Simulation summary

When KCuSe (P6$_3$/mmc, no. 194) is calculated with GGA-PBEsol, the V/N is 23.6 A^3/atom. When KCuSe (P63/mmc) is measured, the volume is 24.06 Å³/atom (diffraction).
We ran r²SCAN on InFeVBr$_6$ (P312, no. 149) (remark: not the ground state; doubtful: the run may have ended in a false, metastable or unconverged electronic or spin state) and found that its density of states N(E) averaged over approximately E$_F$ ± 0.2 eV is 0.741 states/eV per atom, its spin polarisation of the electronic states near the Fermi level is 17.35 % and its largest local magnetic moment (spin contribution) is 3.739 μB.
We ran r²SCAN on GaBN$_2$ (Cm, no. 8) and found that its polycrystalline shear modulus in the Voigt-Reuss-Hill approximation is 159.2 GPa, its polycrystalline Young's modulus (Hill) is 397.1 GPa, its maximum phonon frequency at Γ (simulation cell) is 1017 cm^-1, its energy of mixing ΔE$_{mix}$ (reference states: GaN and BN, both in space group P63mc) is 363.0 meV per atom, its Poisson's ratio from the Hill-averaged bulk and shear moduli is 0.247 and its empirical Vickers hardness estimate is 24.05 GPa.
When SrCa$_4$Bi$_2$O$_2$ (Pmm2, no. 25) is calculated with HSE, the maximum phonon frequency at Γ (simulation cell) is 432.9 cm^-1 and the energy of mixing ΔE$_{mix}$ (reference states: Sr$_5$Bi$_2$O$_2$ and Ca$_5$Bi$_2$O$_2$, both in space group P4/mmm) is 9.337 meV per atom.
We ran DFT-LDA on ScIr$_2$Ga (Fm$\bar{3}$m, no. 225) (+2% biaxial strain in the (110) plane) and found that its V/N is 14.9 A^3/atom.
We ran r²SCAN on WV$_5$N$_3$ (P3m1, no. 156) and found that its V/N is 10.7 A^3/atom.
When InGaSe$_2$ (Pmn2$_1$, no. 31) is calculated with N12 (remark: doubtful: it relaxed to a cell whose proportions differ from the given one's by over 8%), the V/N is 25.4 A^3/atom.
We ran PBEsol+D3(BJ) on Na$_6$OSe$_2$ (P$\bar{3}$m1, no. 164) (remark: doubtful: it includes the strain energy of another functional's geometry) and found that its formation energy per atom is -1.14 eV per atom.
When Ba$_2$PdPtH$_8$ (C2/m, no. 12) is calculated with HSE, the conduction-band effective mass is 0.36 m_0.
We ran DFT-LDA on In3AuO6 (P-1) (remark: doubtful: it includes the strain energy of another functional's geometry) and found that its formation energy per atom is -1.51 eV per atom.
When As$_4$Se$_4$IBr$_3$ (Cm, no. 8) is calculated with rVV10, the harmonic average of the effective mass of holes over crystal directions is 1.156 m_0, the polycrystalline shear modulus in the Voigt-Reuss-Hill approximation is 11.02 GPa, the polycrystalline Young's modulus (Hill) is 28.73 GPa, the maximum phonon frequency at Γ (simulation cell) is 233.3 cm^-1, the energy of mixing ΔE$_{mix}$ (reference states: AsSeBr and AsSeI, both in space group P21/m) is 1.572 meV per atom and the Poisson's ratio from the Hill-averaged bulk and shear moduli is 0.303.
When YCuP$_2$ (I$\bar{4}$m2, no. 119) is calculated with TM, the density of states N(E) averaged over approximately E$_F$ ± 0.2 eV is 0.246 states/eV per atom.
We ran MS0 on Rb$_2$ThCl$_4$IBr (Cm, no. 8) (remark: doubtful) and found that its harmonic average of the effective mass of holes over crystal directions is 4.915 m_0.
We ran r²SCAN on GaAlN$_2$ (Pmc2$_1$, no. 26) (-2% biaxial strain in the (001) plane) and found that its V/N is 10.6 A^3/atom.
When VTe$_2$ (vanadium ditelluride) (P$\bar{3}$m1, no. 164) is calculated with rVV10, the V/N is 26.6 A^3/atom. In experiments on VTe2 (C2/m), the volume is 24.47 Å³/atom (diffraction).
We ran r²SCAN on Sc3Ru2Au (P4/mmm) and found that its density of states N(E) averaged over approximately E$_F$ ± 0.2 eV is 0.405 states/eV per atom, its Drude ħω_p (c-axis component) is 4.657 eV, its orientationally averaged ρλ figure of merit is 15.70 10⁻¹⁶ Ω m², its basal-plane ρλ is 15.09 10⁻¹⁶ Ω m² and its bulk resistivity × MFP, c direction is 17.08 10⁻¹⁶ Ω m².
We ran GGA-PBEsol on Sn$_2$Zn$_4$SeTe$_5$ (P3m1, no. 156) and found that its bulk modulus B$_0$ is 58 GPa.
We ran GGA-PBEsol on Ir$_2$Cu$_2$Pt (C2/m, no. 12) (remark: doubtful: it relaxed to a cell whose proportions differ from the given one's by over 8%) and found that its V/N is 13.4 A^3/atom.
When Rh$_2$PtNiAl$_4$ (R$\bar{3}$m, no. 166) (+1.5% shear strain between [1-100] and [0001]) is calculated with MACE-MPA-0 (machine-learned potential), the lowest ω$_{opt}$(Γ) (< 0 if imaginary) is 86.63 cm^-1.
We ran GFN1-xTB (tight binding) on AlB4N5 (R3m) (+1% biaxial strain in the (0001) plane, other dimensions held) and found that its computed minimum direct band gap is 1.217 eV.
When YZrF$_6$ (Fm$\bar{3}$m, no. 225) (on the lattice of ScZrF6) is calculated with GGA-PBEsol, the density of states N(E) averaged over approximately E$_F$ ± 0.2 eV is 0.650 states/eV per atom.
We ran GGA-PBEsol on Ca$_3$AgIn$_2$ (P4/mmm, no. 123) (remark: doubtful) and found that its density of states N(E) averaged over approximately E$_F$ ± 0.2 eV is 0.503 states/eV per atom.
When LaY$_3$Ag$_2$ (P4/mmm, no. 123) is calculated with rSCAN, the computed band gap is 0.00 eV.
When CaRhP (P6$_3$/mmc, no. 194) is calculated with r²SCAN, the formation energy per atom is -1.08 eV per atom.
When La3TaO7 (C2221) is calculated with r²SCAN, the lowest ω$_{opt}$(Γ) (< 0 if imaginary) is 19.76 cm^-1, the relative permittivity ε$_r$ (electronic contribution, averaged over directions) is 4.418 and the zero-frequency electronic refractive index (directional average) is 2.102.
We ran GGA-PBEsol on Sc3AlSi2 (Immm) and found that its elastic-constant Debye temperature T$_D$ is 555.8 K.
We ran GGA-PBEsol on Co$_3$Ge (Pm$\bar{3}$m, no. 221) and found that its V/N is 10.8 A^3/atom.
When SrPdZn3 (I4mm) is calculated with HSE, the density of states N(E) averaged over approximately E$_F$ ± 0.2 eV is 0.368 states/eV per atom.
We ran GGA-PBEsol on Nb2CuC (R-3m) and found that its formation energy per atom is -0.27 eV per atom.
We ran r2SCAN+D3(BJ)-ATM on ZrNb$_2$N$_3$ (R32, no. 155) and found that its V/N is 11.0 A^3/atom.
When La$_5$ScRh$_2$Zn$_4$ (I4mm, no. 107) is calculated with WC, the density of states N(E) averaged over approximately E$_F$ ± 0.4 eV is 0.905 states/eV per atom.
We ran r²SCAN on LaIrSn$_3$ (I4mm, no. 107) and found that its bulk resistivity × MFP, c direction is 21.45 10⁻¹⁶ Ω m².